| Compound | Symmetry | Case | Method | Remark | Result | lab value |
|---|---|---|---|---|---|---|
| defect pyrochlore CsW2O6 | - | biaxial ε_∥ = +3%, (001) plane | DFT-LDA | doubtful: the average over energy may be far from the value at the Fermi level itself, and can even change the other way | N(E) within ~0.4 eV of E_F 0.500 states/eV per atom | - |
| Ta2NbW2C5 | R-3m | +3% biaxial strain in the (0001) plane | DFT (PBEsol) | - | N(E) within ~0.2 eV of E_F 0.403 states/eV per atom; ΔE vs. the undeformed cell 36.33 meV per atom; average in-plane stress (σ_xx + σ_yy)/2 (tensile > 0) 17.16 GPa | - |
| monoclinic BaMoP2O8 | C2/m, no. 12 | biaxial ε_∥ = -1%, (001) plane | DFT (PBEsol) | - | maximum local spin moment 1.667 Bohr magnetons; ΔE vs. the undeformed cell 1.434 meV per atom; average in-plane stress (σ_xx + σ_yy)/2 (tensile > 0) -1.323 GPa | BaMoP2O8 (C2/m): ordered moment 1.42 μB (for Mo, with a calculated covalent form factor, at 1.5 K, by neutron diffraction, on a powder) |
| RuPt | P4/mmm | - | DFT (PBE) | - | cell volume per atom 14.7 Å³ per atom | - |
| rhombohedral ordered In0.75Ga0.25AlO3 | R3, no. 146 | - | HSE06@PBE | - | calculated VBM–CBM gap 4.36 eV | - |
| monoclinic Ru3Co2Al5 | P2/m, no. 10 | uniaxial strain ε = +1.5% along [100] | DFT (PBE) | - | calculated VBM–CBM gap 0.00 eV | - |
| monoclinic AgAsBr4 | C2/m, no. 12 | - | MACE-MPA-0+D3(BJ) (machine-learned potential) | - | lowest q = 0 optical phonon frequency ν_opt (minus sign if imaginary) -65.58 cm⁻¹ | - |
| PrV4Mn4Co4 | I4/mmm | - | DFT (PBE) | - | enthalpy of formation -0.07 eV/atom | - |
| MnCrAl2 | Fm-3m | - | DFT-LDA | - | density 5.352 g/cm³; average distance from each atom to its closest neighbor 2.531 Å; unit-cell edge length a 5.845 Å; mean distance between the aluminum site and the 8 closest atoms 2.531 Å | - |
| cubic Mn (manganese) | Im-3m, no. 229 | - | DFT (PBE) | - | cell volume per atom 11.0 Å³ per atom | Mn (I-43m): volume 12.21 Å³/atom (298 K, diffraction) |
| orthorhombic CrTiCN | Pmmm, no. 47 | strained +3% in shear between [010] and [001] | r2SCAN meta-GGA | - | magnetic moment per atom 0.00 μB/atom | - |
| orthorhombic FeCo7 | Cmm2, no. 35 | uniaxial strain ε = +1% along [010] | DFT (PBE) | - | N(E) within ~0.2 eV of E_F 0.895 states/eV per atom; spin polarization ratio near the Fermi energy -66.48 %; maximum local spin moment 2.564 Bohr magnetons; ΔE vs. the undeformed cell 1.127 meV per atom; axial stress under uniaxial loading (tensile positive) 3.252 GPa | - |
| monoclinic NaP2BiSe6 | P2_1, no. 4 | - | DFT (PBE) | - | unit-cell edge length a 7.048 Å; unit cell dimension b 7.603 Å; unit-cell parameter c 10.03 Å; density 4.747 g/cm³; average distance from each atom to its closest neighbor 2.360 Å; conventional unit cell angle β 92.59 ° | - |
| orthorhombic Ir3NiSi8 | Pmmm, no. 47 | - | DFT (PBE) | - | N(E) within ~0.4 eV of E_F 0.277 states/eV per atom | - |
| tetragonal Fe3Co | P4/mmm, no. 123 | - | LDA (VWN) | - | calculated VBM–CBM gap 0.00 eV | - |
| orthorhombic Hf2VTiN4 | Cmmm, no. 65 | in the unit cell of Hf2ZrTiN4 | DFT-LDA | - | N(E) within ~0.2 eV of E_F 0.444 states/eV per atom; spin polarization ratio near the Fermi energy -1.56 %; maximum local spin moment 1.329 Bohr magnetons | - |
| GaAl3N4 | P3m1 | - | GW (G0W0@PBE) | - | calculated smallest direct gap 5.016 eV | Al0.75Ga0.25N (alloy, wurtzite, P63mc): band gap 5.25 eV (film, 300 K, deep-UV photoluminescence) |
| Tl | Fm-3m | - | LDA+SOC | - | N(E) within ~0.2 eV of E_F 0.556 states/eV per atom; average Fermi velocity 10.76 10⁵ m/s | - |
| hexagonal Ti3P2S3 | P-62m, no. 189 | biaxial ε_∥ = -0.5%, (0001) plane | PET-MAD-S 1.6 (machine-learned potential) | - | ΔE vs. the undeformed cell 0.957 meV per atom; average in-plane stress (σ_xx + σ_yy)/2 (tensile > 0) -1.812 GPa | - |
| monoclinic TaVO5 | P2_1/m, no. 11 | - | DFT (PBEsol) | - | calculated smallest direct gap 1.721 eV | - |
| TiTe2 (titanium ditelluride) | - | two-dimensional (2D) nanosheet | DFT (PBEsol) | doubtful | average distance from each atom to its closest neighbor 2.743 Å | - |
| rhombohedral NiW | R-3m, no. 166 | - | PW91 | - | N(E) within ~0.2 eV of E_F 1.081 states/eV per atom; average Fermi velocity 4.328 10⁵ m/s | - |
| FeNiP2Cl2 | Pm | at 6 GPa | DFT-LDA | - | N(E) within ~0.2 eV of E_F 0.520 states/eV per atom | - |
| monoclinic YSc3AlN5 | Cm, no. 8 | biaxial ε_∥ = -1%, (010) plane | DFT (PBEsol) | doubtful | largest N–ligand distance in the first coordination shell 2.330 Å | - |